Simulation summary

Calculations on α-cristobalite GeO2 [P41212] (-2.4% biaxial strain in the (001) plane, other dimensions held) with PBE yield a theoretical E_gap of 3.15 eV. Measurements on unstrained GeO2 (rutile, P42/mnm) find a band gap of 4.68 eV.
Calculations on Y2Mg3Ag5 [Amm2] (on the lattice of Y2Mg3Cd5) with PBEsol yield a theoretical E_gap of 0.00 eV.
With HSE06, we obtain for tetragonal cadmium oxide CdO [No. 129] a theoretical E_gap of 0.00 eV. Experimentally, CdO (Fm-3m) has an optical gap of 2.5 eV.
Calculations on α-GeSe [Pnma] (+1.5% uniaxial strain along [001]) with LDA (VWN) yield a theoretical E_gap of 0.74 eV. Measurements on unstrained GeSe (Pnma) find a band gap of 1.08 eV (powder, optical reflectance).
Calculations on an atomically thin sheet of GeSb2SeTe3 (ε_biax = -1.5% in plane) with LDA yield a theoretical E_gap of 0.34 eV.
Calculations on rhombohedral hafnium niobium carbide Hf4NbC5 [No. 166] (same cell size and shape as Ta4NbC5) with PBE yield a theoretical E_gap of 0.00 eV.
Calculations on orthorhombic indium aluminum nitride In2AlN3 [No. 36] ((001) in-plane biaxial strain of +3%, no out-of-plane cell relaxation) with LDA yield a theoretical E_gap of 0.34 eV.
Calculations on cubic Sr3AsBi [No. 221] (under 1.5 GPa) with HSE06 yield a theoretical E_gap of 0.29 eV.